DFT results

Q: What does DFT-LDA give for AgAl₂AuTi₂ [P6̄m2, no. 187]?
A: The theoretical band gap is 0.0 eV.

Measurements on unstrained BaSi2 (P4332) find a = 6.715 Å. Measurements on unstrained BaSi2 (orthorhombic BaSi2 type, Pnma) find a density of 3.68 g/cm³.
Q: What does HSE give for BaSi₂ [P4₃32, no. 212] (-2% isotropic strain within the (111) plane)?
A: The unit cell dimension a is 6.647 Å, the ρ_calc is 4.379 g/cm3, the average nearest-neighbor distance ⟨dNN⟩ is 2.708 Å, the d_min(Si–first shell) is 2.403 Å, the longest Si bond length in the first coordination shell is 2.440 Å and the strain along the (111) plane normal is 0.849 %.

Q: What does r2SCAN+rVV10 give for V2Se [P4/nmm]?
A: The average volume per atom is 16 A^3/atom.

Q: What does PBEsol+DMFT give for Al₂Co₃Ga [P3̄m1, no. 164]?
A: The largest lasting magnetic moment of any d shell in the paramagnetic regime is 0.163 μB, the max. instantaneous d moment is 1.333 μB and the quasiparticle mass enhancement 1/Z is 1.421.

In the lab, CaMoO4 (I41/a) shows a C33 of 126 GPa (single crystal, 293 K), a C44 of 36.91 GPa (single crystal), a Poisson's ratio of 0.286 (tetragonal, single crystal, 298 K, Hill average of single-crystal constants, adiabatic, ultrasonic pulse), a longitudinal speed of sound of 5.601 km/s (tetragonal, single crystal, 298 K, Hill average of single-crystal constants, adiabatic, ultrasonic pulse), a transverse speed of sound of 3.066 km/s (tetragonal, single crystal, 298 K, Hill average of single-crystal constants, adiabatic, ultrasonic pulse) and a Debye temperature of 432.8 K (298 K, from elastic constants, Hill average from single-crystal elastic constants, ultrasonic pulse).
Q: What does GGA-PBEsol give for scheelite-type CaMoO₄ [I4₁/a, no. 88]?
A: The C33 is 126.8 GPa, the C44 is 33.00 GPa, the VRH Poisson's ratio is 0.306, the longitudinal sound velocity vl (polycrystalline) is 5.498 km/s, the shear sound speed (polycrystalline) is 2.905 km/s and the Debye temperature from elastic constants is 413.4 K.

Task: estimate the r²SCAN result for CsRbSb₂Zn₂ [P3̄m1, no. 164].
Answer: directionally averaged hole effective mass (harmonic mean) 0.116 m_e

Q: What does MACE-MPA-0 (machine-learned potential) give for As₄NbS₄Ta₃ [Pm, no. 6]?
A: The wavenumber of the lowest-lying optical phonon at the Brillouin zone centre (negative if imaginary) is 56.64 cm-1.

Task: estimate the GGA-PBEsol result for Zn6SeTe5 [Pmm2].
Answer: heat of formation -0.4 eV per atom

Experimentally, CO3Zn (R-3c) has a highest zone-centre phonon of 1408 cm⁻¹ (powder, Raman).
Q: What does GGA-PBEsol give for smithsonite (CO₃Zn) (remark: without LO-TO splitting)?
A: The highest Γ-point phonon frequency is 1404 cm-1.

Q: What does r2SCAN+D3(BJ) give for Cl₃H₃S₃TiZr₂ [Cm, no. 8]?
A: The ρ_calc is 3.732 g/cm3, the average nearest-neighbor distance ⟨dNN⟩ is 2.225 Å, the unit cell dimension a is 5.925 Å, the length of lattice vector b is 10.26 Å, the cell parameter along the c axis is 6.677 Å and the angle between the a and c axes of the conventional cell is 107.2 °.

Task: estimate the optB88-vdW result for CuLiSc₂Te₄ [I4̄2m, no. 121].
Answer: average electron effective mass 1.28 m_e

Task: estimate the HSE result for SrLa2SnO6 [R-3] (-3% uniaxial strain along [11-20]).
Answer: theoretical direct band gap 5.948 eV

Task: estimate the GGA-PBEsol result for Pd₃Zr [Pm3̄m, no. 221].
Answer: wavenumber of the lowest-lying optical phonon at the Brillouin zone centre (negative if imaginary) 142.0 cm-1, λ 0.092 and average distance an electron travels between collisions at room temperature 53.56 nm

Task: estimate the r²SCAN result for Ru2AgCu3 [Amm2] (at 3 GPa).
Answer: unit cell dimension a 4.431 Å, length of lattice vector b 2.507 Å, cell parameter along the c axis 14.24 Å, ρ_calc 10.51 g/cm3, average nearest-neighbor distance ⟨dNN⟩ 2.507 Å and d_min(Ru–first shell) 2.507 Å

Q: What does HSE06+D3(BJ) give for Cl₆Li₂Re [R3̄, no. 148]?
A: The average volume per atom is 21 A^3/atom.

Q: What does v2-sregTM give for Al₄Ge₂LaNi [R3̄m, no. 166] (-1% isotropic strain within the (0001) plane)?
A: The theoretical band gap is 0.0 eV.

Q: What does AM05 give for Ag₂MgSrZn₂ [P3̄m1, no. 164]?
A: The DOS within ~0.2 eV of EF is 0.396 states/eV per atom.

Task: estimate the SevenNet-0 (machine-learned potential) result for CaMg₃Sr₂ [P4/mmm, no. 123].
Answer: heat of formation 0.0 eV per atom

Task: estimate the RS-DDH result for Pb4CaTe5 [I4/mmm].
Answer: theoretical direct band gap 1.264 eV

Task: estimate the PBEsol+D3(BJ) result for AsMg₄P₂Rb [P4/mmm, no. 123] (uniaxial strain ∥ [100]: +1.2%).
Answer: average volume per atom 24 A^3/atom

Q: What does SCAN+rVV10 give for AlNbO4 [Cmmm]?
A: The heat of formation is -3.2 eV per atom.

Task: estimate the HSE result for KNa₃S₄Ti [P4̄3m, no. 215].
Answer: heat of formation -1.4 eV per atom

Q: What does r2SCAN+D3(BJ) give for GeS₂ [P2₁/c, no. 14] (using the SiS₂ cell parameters)?
A: The average nearest-neighbor distance ⟨dNN⟩ is 2.212 Å and the average Ge-site bond length (4 nearest neighbors) is 2.218 Å.

Q: What does DD-RSH-CAM give for BiCl₆CsCu₂ [R3̄, no. 148] (under 0.5 GPa pressure)?
A: The theoretical band gap is 5.5 eV.

When CTi (Fm-3m) is measured, the volume is 10.13 Å³/atom (diffraction).
Task: estimate the MS-B86bl result for rock-salt CTi [Fm3̄m, no. 225].
Answer: average volume per atom 10 A^3/atom

Q: What does r²SCAN give for Ca₂CdF₂Se₂ [P4̄m2, no. 115]?
A: The heat of formation is -2.7 eV per atom.

Q: What does TM give for Nb3Ni [Pm-3n] (on the lattice of Nb3Pt)?
A: The DOS within ~0.2 eV of EF is 1.191 states/eV per atom and the largest on-site spin moment is 0.000 μB.

Q: What does PBEsol+DMFT give for AsNi₅Si [P4/mmm, no. 123] (uniaxial strain ∥ [001]: -1%)?
A: The largest lasting magnetic moment of any d shell in the paramagnetic regime is 0.066 μB, the max. instantaneous d moment is 0.997 μB and the quasiparticle mass enhancement 1/Z is 1.334.

Q: What does r2SCAN+rVV10 give for C₄GeMoW₂ [P3m1, no. 156] ((112̄0) biaxial strain, ε∥ = +1%, ε⊥ = 0)?
A: The DOS within ~0.2 eV of EF is 0.481 states/eV per atom, the energy difference ΔE with respect to the unstrained lattice is 4.195 meV per atom and the average in-plane stress (tensile positive) is 5.234 GPa.

Task: estimate the GGA-PBEsol result for Mg₅S₂Te₄Zn [P3m1, no. 156].
Answer: average volume per atom 29 A^3/atom

Task: estimate the GGA-PBEsol result for stannite Cu₂HgSiTe₄ [I4̄2m, no. 121].
Answer: bulk modulus 56 GPa

Task: estimate the HSE result for ordered Sc₀.₂₅Al₀.₇₅N [P3m1, no. 156] (-3% isotropic strain within the (0001) plane).
Answer: theoretical direct band gap 4.098 eV